F6 Gd1 K3 in P21/c, #14 by PBE+D3 -> theoretical electronic band gap 4.55 eV
Ba1 O9 Te4 in C2/c, #15 by BLYP -> unit-cell edge length a 21.026 Å, cell length b 4.684 Å, c lattice constant 23.912 Å, β 112.17 deg
CsCl-type caesium iodide in Pm-3m, #221, r2SCAN+rVV10 optimized structure by HLE17 -> theoretical electronic band gap 5.29 eV; vs measured: band gap 6.2 eV
Ru2Si3 in Pbcn by HSE06+D3 -> theoretical min. direct gap 1.12 eV; vs measured: band gap 1.08 eV (orthorhombic, resistivity vs temperature)
Zr3Al in Pm-3m by PBE+D3 -> isotropic shear modulus 60.4 GPa, isotropic Young's modulus 152 GPa, Poisson's ratio (polycrystalline average) 0.262, elastic constant C11 158 GPa, elastic constant C12 81.1 GPa, elastic constant C13 81.1 GPa; vs measured: Young's modulus 135 GPa (L1_2)
cubic tantalum mononitride by r²SCANh -> atomic volume 10.6 A^3/atom; vs measured: TaN (P6/mmm): volume 11.31 Å³/atom (diffraction)
ZnAs2 in P21/c by PBE0 -> formation enthalpy -0.23 eV atom⁻¹; vs measured: formation enthalpy -41.8 kJ/mol, or -0.144 eV/atom (single crystal, 298.15 K)
titanium tin carbide MAX phase in P63/mmc, #194 by SCAN -> formation enthalpy -0.83 eV atom⁻¹
Ba1 Hg1 Se2 in Pmc21, #26, r2SCAN+rVV10 optimized structure by CAM-B3LYP -> theoretical electronic band gap 3.93 eV; vs measured: band gap 1.56 eV (optical diffuse reflectance spectroscopy)
copper(II) metaarsenite (CuAs2O4) in P42/mbc, #135 by MS2 -> site-resolved spin magnetic moment of Cu 0.71 Bohr magnetons
Nb2CAs MAX phase in P63/mmc by r2SCAN meta-GGA -> isotropic shear modulus 130 GPa, isotropic Young's modulus 325 GPa, Poisson's ratio (polycrystalline average) 0.250, elastic constant C11 350 GPa, elastic constant C12 120 GPa, elastic constant C13 160 GPa
iron trigallide (FeGa3) in P42/mnm, #136 by r²SCAN+rVV10 -> cohesion energy 3.62 eV atom⁻¹
CsCl-type thallous iodide by vdW-DF2 -> formation enthalpy -0.74 eV atom⁻¹; vs measured: TlI (Cmcm): formation enthalpy -31.1 kcal/mol (298 K)
CaB6 in Pm-3m by PBE0 -> theoretical min. direct gap 1.05 eV; vs measured: band gap 1.0 eV (at X point, approximate, ARPES)
monoclinic copper germanium sulphide by vdW-DF-cx -> formation enthalpy -0.35 eV atom⁻¹; vs measured: formation enthalpy -214 kJ/mol, or -0.369 eV per atom (by electromotive force measurements)
disodium trititanate (Na2Ti3O7) in P21/m, #11 by r2SCAN meta-GGA -> formation enthalpy -3.01 eV atom⁻¹; vs measured: formation enthalpy -3482 kJ/mol (298 K, Kubaschewski's thermochemical tables)
Ag2 O2 Pd1 in Immm, #71 by vdW-DF2 -> unit-cell edge length a 3.150 Å, cell length b 4.684 Å, c lattice constant 10.572 Å; vs measured: a = 3.008 Å (X-ray powder diffraction, on the paper's own axes)
cubic elpasolite Cs2KMnF6 by r²SCAN+D4 (remark: in the listed cell's axes, as a mean over any domains of the calculated I4/mmm structure) -> elastic constant C11 75.5 GPa, elastic constant C12 22.7 GPa, elastic constant C13 22.7 GPa, elastic constant C33 75.5 GPa, elastic constant C44 15.5 GPa, elastic constant C66 15.5 GPa
sinoite (disilicon dinitride oxide) by vdW-DF2 -> atomic volume 12.3 A^3/atom; vs measured: volume 11.70 Å³/atom (diffraction)
honeycomb lithium iridate by r²SCAN0 -> theoretical min. direct gap 2.75 eV; vs measured: band gap 0.34 eV (optical conductivity onset)
CaMn2O4 marokite by r2SCAN meta-GGA -> P-wave velocity 6.98 km s⁻¹, shear-wave speed 4.07 km s⁻¹, Debye temperature TD 604 K
platinum(IV) selenide (PtSe2) in P-3m1, #164 by r2SCAN meta-GGA (remark: the highest of several in any direction) -> LO(Γ) frequency 230 1/cm
UB4 in P4/mbm by vdW-DF3-opt2 -> formation enthalpy -0.51 eV atom⁻¹; vs measured: formation enthalpy -245.7 kJ/mol (298 K)
Co1 Ga3 in P42/mnm, #136 by OFR2 -> formation enthalpy -0.24 eV atom⁻¹; vs measured: formation enthalpy -118 kJ/mol (give or take 0.023, by high-temperature direct synthesis calorimetry)
KNbO3 in Pm-3m by AM05 -> atomic volume 12.7 A^3/atom; vs measured: KNbO3 (P4mm): volume 12.98 Å³/atom (diffraction)
chalcopyrite copper gallium ditelluride by optB88-vdW -> isotropic shear modulus 23.5 GPa, isotropic Young's modulus 60.6 GPa, Poisson's ratio (polycrystalline average) 0.291, elastic constant C11 68.7 GPa, elastic constant C12 39.0 GPa, elastic constant C13 38.3 GPa; vs measured: Young's modulus 60.4 GPa (chalcopyrite, ultrasound)
α-tetraphosphorus trisulfide in Pnma, #62 by vdW-DF2 -> atomic volume 27.8 A^3/atom; vs measured: volume 24.29 Å³/atom (diffraction)
clinopyroxene LiCrGe2O6 in P21/c, #14 by MS2 -> formation enthalpy -1.99 eV atom⁻¹
gillespite (BaFeSi4O10) by r²SCAN+D3 (remark: D3 may have made this false) -> unit-cell edge length a 7.519 Å, c lattice constant 16.100 Å; vs measured: a = 7.495, c = 16.05 Å (gillespite, X-ray diffraction)
calcite-type ferric borate by HSEsol -> formation enthalpy -2.18 eV atom⁻¹
stannite CZGSe in I-42m, #121 by OFR2 -> atomic volume 21.3 A^3/atom; vs measured: volume 21.73 Å³/atom (diffraction)
Nb2 S11 Tl4 in P-1, #2 by AM05 -> unit-cell edge length a 8.026 Å, cell length b 9.047 Å, c lattice constant 13.214 Å, unit-cell parameter α 72.51 deg, β 89.27 deg, unit cell angle ∠(a, b) 84.99 deg